{"formula": "tetraindium triselenide", "sg": "Pnnm, no. 58", "measured": "longitudinal speed of sound = 3.15 km/s (polycrystal, ultrasonic measurement), transverse speed of sound = 1.81 km/s (polycrystal, ultrasonic measurement), Debye temperature = 198 K (from elastic constants, ultrasonic pulse-echo)", "xc": "AM05", "longitudinal sound speed [km/s]": 2.91, "transverse acoustic velocity [km/s]": 1.65, "T_D [K]": 179}
{"formula": "GdAg2", "sg": "I4/mmm, no. 139", "xc": "HSE06", "remark": "in its own antiferromagnetic order", "net magnetization [μ_B/atom]": 0.0}
{"formula": "CeWO4Cl", "sg": "Pc, no. 7", "xc": "revPBE+D3", "remark": "D3 may have made this false", "net magnetization [μ_B/atom]": 0.1}
{"formula": "fluorite-type strontium chloride", "measured": "band gap = 7.5 eV", "xc": "vdW-DF2", "calculated lowest direct bandgap [eV]": 5.12}
{"formula": "cubic perovskite europium titanate", "measured": "volume = 11.91 Å³/atom (diffraction)", "xc": "optB88-vdW", "atomic volume [Å3/atom]": 12}
{"formula": "delafossite CuAlO2", "sg": "R-3m", "measured": "a = 2.86, c = 16.94 Å (3-layer polytype, powder)", "xc": "HSEsol", "lattice constant a [Å]": 2.834, "c-axis lattice parameter [Å]": 16.792}
{"formula": "skutterudite CoAs3", "sg": "Im-3", "measured": "a = 8.189 Å (skutterudite, X-ray diffraction)", "xc": "r2SCAN", "lattice constant a [Å]": 8.199}
{"formula": "full-Heusler Ru2HfSn", "xc": "vdW-DF-cx", "atomic volume [Å3/atom]": 16}